Computed values

Sr2Ca3Sb4 (P21/c) by HSE06 + SOC => undoped conductivity over relaxation time (best conducting, 300 K) 0.00052 ×10¹⁸ per Ω m s, undoped conductivity over relaxation time (best conducting, 600 K) 0.19 ×10¹⁸ per Ω m s, undoped conductivity over relaxation time (best conducting, 900 K) 1.6 ×10¹⁸ per Ω m s, undoped conductivity over relaxation time (second, 300 K) 0.00038 ×10¹⁸ per Ω m s, undoped conductivity over relaxation time (second, 600 K) 0.14 ×10¹⁸ per Ω m s, undoped conductivity over relaxation time (second, 900 K) 1.2 ×10¹⁸ per Ω m s
zirconium silicon selenide (P4/nmm, tetragonal) by r2SCAN => volume 18.8 Å³/atom [experimental value: volume 18.30 Å³/atom (diffraction)]
scheelite calcium tungstate by r2SCAN => electron Frohlich coupling 5.32, electron polaron binding 341 meV, hole Frohlich coupling 4.86, hole polaron binding 310 meV, mean longitudinal polar phonon 59 meV
Cu3 Sb4 Y3 (I4̄3d, cubic) by r2SCAN (remark: signs depend on the cell's orientation) => piezoelectric stress coefficient (e14) -0.74 C/m²
AlB2-type tantalum diboride by r2SCAN => plasma energy 9.3 eV, root mean square Fermi speed 0.99 ×10⁶ m/s, states of both spins at Fermi level 0.31 per eV per atom, electron phonon coupling lambda 1.12, transport electron phonon coupling 1.06, phonon energy below which half of the transport coupling lies 16 meV
FeSeS (P21/c), at 300 K by r2SCAN => frequency below which heat is carried in 100 nm grains (50%) 127 cm-1, frequency below which heat is carried in 100 nm grains (90%) 243 cm-1
Ga2 N4 Sr3 (Pnna, orthorhombic), 600 K by r2SCAN => median free path (heat carriers) 9.3 nm, median speed (heat carriers) 2.5 km/s, median lifetime (heat carriers) 3.2 ps
Cr2 O9 Sr3 Ti1 (C2, monoclinic) by HSE06 => electronic permittivity 6.02, refractive index 2.45, birefringence 0.171, reflectance below the gap 0.177, electronic polarisability 25.6 Å³ per formula unit